HSE06 run on CuN₂P [#122], substitutional In on the P site, site fraction 1/8 (remark: doubtful: the cells may be in different spin or electronic states, so their differences needn't come from the stated change) finished: calculated largest eigenvalue gap in the neighborhood of the Fermi level = 2.881 eV, calculated energy separation between the highest filled and lowest empty states = 0.000 eV
HSE06 run on Ge₂O₈TaY [#82], neutral missing O atom (site 1 of 2), simulation box of 24 atoms finished: calculated largest eigenvalue gap in the neighborhood of the Fermi level = 3.316 eV, calculated energy separation between the highest filled and lowest empty states = 3.316 eV
HSE06 run on Al₅In₂Sb₇ [#44], substitutional Ge on the Sb site (site 1 of 4), site fraction 1/14 finished: calculated largest eigenvalue gap in the neighborhood of the Fermi level = 1.133 eV, calculated energy separation between the highest filled and lowest empty states = 0.000 eV
PBEsol run on Ba₃MoO₉Y₂ [#164], neutral missing Ba atom (site 1 of 2), simulation box of 30 atoms finished: calculated largest eigenvalue gap in the neighborhood of the Fermi level = 1.732 eV, calculated energy separation between the highest filled and lowest empty states = 0.000 eV
HSE06 run on CaO₁₁Ta₄ [#182], substitutional Hf on the Ta site (site 2 of 2), site fraction 1/8 finished: calculated largest eigenvalue gap in the neighborhood of the Fermi level = 3.016 eV, calculated energy separation between the highest filled and lowest empty states = 1.926 eV, net spin magnetic moment per cell = 1 Bohr magnetons, largest local spin magnetic moment μ_spin = 0.441 Bohr magnetons [experiment: undoped CaO11Ta4 (P6322): band gap = 4.5 eV (optical transmission)]
LC-ωPBE run on 2H-Te₂W, substitutional Ru on the W site, 12.5% Ru-doped finished: calculated largest eigenvalue gap in the neighborhood of the Fermi level = 4.316 eV, calculated energy separation between the highest filled and lowest empty states = 4.316 eV [experiment: Te2W (1T', 6-layer polytype): band gap = 0.06 eV (quantum spin Hall monolayer on bilayer graphene/6H-SiC, scanning tunneling spectroscopy)]
evGW0@r2SCAN run on Ge2Si [Pmm2], neutral Si-on-Ge antisite (site 8 of 8), 48-atom cell finished: calculated largest eigenvalue gap in the neighborhood of the Fermi level = 0.642 eV, calculated energy separation between the highest filled and lowest empty states = 0.642 eV
DD-r2SCANH run on B₃Cd₅ClO₉ [#8], neutral missing Cd atom (next to 2 Cl and 4 O), simulation box of 36 atoms finished: calculated largest eigenvalue gap in the neighborhood of the Fermi level = 3.309 eV, calculated energy separation between the highest filled and lowest empty states = 1.136 eV, net spin magnetic moment per cell = 2 Bohr magnetons, largest local spin magnetic moment μ_spin = 0.369 Bohr magnetons
HSE06 run on double perovskite CoO₆Sr₂Te finished: calculated largest eigenvalue gap in the neighborhood of the Fermi level = 3.065 eV, calculated energy separation between the highest filled and lowest empty states = 3.065 eV, largest local spin magnetic moment μ_spin = 2.696 Bohr magnetons [experiment: ordered moment = 2.15 μB (for Co, 2.9 K, neutron powder diffraction)]
r2SCAN run on Al₂In₅NP₆ [#1], substitutional Si on the P site (site 3 of 6), site fraction 1/12 finished: calculated largest eigenvalue gap in the neighborhood of the Fermi level = 0.592 eV, calculated energy separation between the highest filled and lowest empty states = 0.000 eV
rMS-RPBEl run on Cs₃IrO₄ [#139] finished: calculated largest eigenvalue gap in the neighborhood of the Fermi level = 0.814 eV, calculated energy separation between the highest filled and lowest empty states = 0.262 eV
HSE06 run on InMgS₄Sc [#74], substitutional Te on the S site (next to 1 In, 1 Mg and 2 Sc), site fraction 1/16 finished: calculated largest eigenvalue gap in the neighborhood of the Fermi level = 1.205 eV, calculated energy separation between the highest filled and lowest empty states = 1.205 eV
HSE06 run on α-C₃Mg₂, substitutional Ba on the Mg site, site fraction 1/12 finished: calculated largest eigenvalue gap in the neighborhood of the Fermi level = 2.078 eV, calculated energy separation between the highest filled and lowest empty states = 2.078 eV
HLE17 run on antifluorite Mg2Ge [Fm-3m], Se substituting for Ge, 1 in 16 finished: calculated largest eigenvalue gap in the neighborhood of the Fermi level = 0.574 eV, calculated energy separation between the highest filled and lowest empty states = 0.000 eV [experiment: undoped Mg2Ge (antifluorite, Fm-3m): band gap = 0.54 eV (298 K)]
r2SCAN+D3(BJ)-ATM run on HfS3 [P21/m], Nb substituting for Hf, 1 in 12 finished: calculated largest eigenvalue gap in the neighborhood of the Fermi level = 1.120 eV, calculated energy separation between the highest filled and lowest empty states = 0.000 eV [experiment: undoped HfS3 (ZrSe3 type, P21/m): optical gap = 1.95 eV (diffuse reflectance spectroscopy)]
DD-r2SCANH run on Cs₂I₆Po [#225], substitutional Ta on the Po site, site fraction 1/4 (remark: doubtful: the k-points may have missed a band edge, or a crossing of bands) finished: calculated largest eigenvalue gap in the neighborhood of the Fermi level = 2.189 eV, calculated energy separation between the highest filled and lowest empty states = 2.189 eV
HSE03 run on Cd₄MgTe₆Zn [#156], substitutional Sb on the Te site (site 5 of 6), 16.7% Sb-doped finished: calculated largest eigenvalue gap in the neighborhood of the Fermi level = 0.460 eV, calculated energy separation between the highest filled and lowest empty states = 0.000 eV
HSE06 run on Zn3SSe2 [Cm], Te substituting for Se (site 1 of 4), 1 in 12 finished: calculated largest eigenvalue gap in the neighborhood of the Fermi level = 2.360 eV, calculated energy separation between the highest filled and lowest empty states = 2.360 eV
HSEsol run on 2H-YCuO2 [P63/mmc], Er substituting for Y, 1 in 8 (remark: doubtful) finished: calculated largest eigenvalue gap in the neighborhood of the Fermi level = 4.023 eV [experiment: undoped YCuO2 (phase not stated): optical gap = 3.5 eV]
r2SCANh+SOC run on S₄Te₃Zn₇ [#160] finished: calculated largest eigenvalue gap in the neighborhood of the Fermi level = 0.916 eV, calculated energy separation between the highest filled and lowest empty states = 0.916 eV
r2SCAN+rVV10 run on Ge₅Nb₄Pt₅ [#1] finished: calculated largest eigenvalue gap in the neighborhood of the Fermi level = 0.981 eV, calculated energy separation between the highest filled and lowest empty states = 0.981 eV
HSE06 run on Sn2BiSb3Te8 [Cm], neutral Sb vacancy (site 2 of 3), 42-atom cell finished: calculated largest eigenvalue gap in the neighborhood of the Fermi level = 0.447 eV, calculated energy separation between the highest filled and lowest empty states = 0.000 eV
r2SCAN0 run on AgErO₈W₂ [#12], neutral missing O atom (site 1 of 5), simulation box of 24 atoms (remark: doubtful) finished: calculated largest eigenvalue gap in the neighborhood of the Fermi level = 2.982 eV
HSE06 run on AgAl₂LiSe₄ [#82] finished: calculated largest eigenvalue gap in the neighborhood of the Fermi level = 3.147 eV, calculated energy separation between the highest filled and lowest empty states = 3.147 eV
v2-sregTM run on ordered Rb₂S₀.₅Se₀.₅ [#166], substitutional Ba on the Rb site (10-fold site), site fraction 1/16 (remark: doubtful: the moment doesn't fit the electron count, so bands are partly filled on this k-mesh) finished: calculated largest eigenvalue gap in the neighborhood of the Fermi level = 1.631 eV, calculated energy separation between the highest filled and lowest empty states = 0.000 eV
r2SCAN0 run on O₇Si₂V₂ [#12], substitutional In on the Si site, site fraction 1/6 (remark: doubtful: the cell isn't fully relaxed) finished: calculated largest eigenvalue gap in the neighborhood of the Fermi level = 2.107 eV, net spin magnetic moment per cell = 11 Bohr magnetons, largest local spin magnetic moment μ_spin = 1.638 Bohr magnetons
r2SCAN+rVV10 run on Sn2Ge3Te5 [R3m] finished: calculated largest eigenvalue gap in the neighborhood of the Fermi level = 0.488 eV, calculated energy separation between the highest filled and lowest empty states = 0.488 eV
vdW-DF3-opt2 run on Bi₂Ge₂Te₅ [#1] finished: calculated largest eigenvalue gap in the neighborhood of the Fermi level = 0.267 eV, calculated energy separation between the highest filled and lowest empty states = 0.267 eV
HSE06 run on epsilon-InSe, substitutional Fe on the Se site (site 1 of 2), 6.25% Fe-doped finished: calculated largest eigenvalue gap in the neighborhood of the Fermi level = 0.609 eV, calculated energy separation between the highest filled and lowest empty states = 0.000 eV, net spin magnetic moment per cell = 4 Bohr magnetons, largest local spin magnetic moment μ_spin = 3.392 Bohr magnetons [experiment: undoped InSe (P-6m2): band gap = 1.31 eV (4 K, near-band-edge photoluminescence peak)]
HISS run on ILaTl, substitutional Ra on the La site in a sheet, site fraction 1/8 (remark: doubtful) finished: calculated largest eigenvalue gap in the neighborhood of the Fermi level = 0.501 eV, net spin magnetic moment per cell = 0.500 Bohr magnetons, largest local spin magnetic moment μ_spin = 0.037 Bohr magnetons
HSE06+SOC run on HfPt₂Se₈Sn [#10], substitutional vanadium on the Hf site, site fraction 1/4 (remark: doubtful: the moment doesn't fit the electron count, so bands are partly filled on this k-mesh) finished: calculated largest eigenvalue gap in the neighborhood of the Fermi level = 0.451 eV, net spin magnetic moment per cell = 2.829 Bohr magnetons, largest local spin magnetic moment μ_spin = 1.918 Bohr magnetons, maximum absolute site-resolved orbital moment m_orb = 0.041 Bohr magnetons
MS1 run on Cu6TaVTe8 [P-4m2], neutral Ta-on-Te antisite (next to 3 Cu and 1 Ta), 32-atom cell finished: calculated largest eigenvalue gap in the neighborhood of the Fermi level = 0.283 eV, calculated energy separation between the highest filled and lowest empty states = 0.283 eV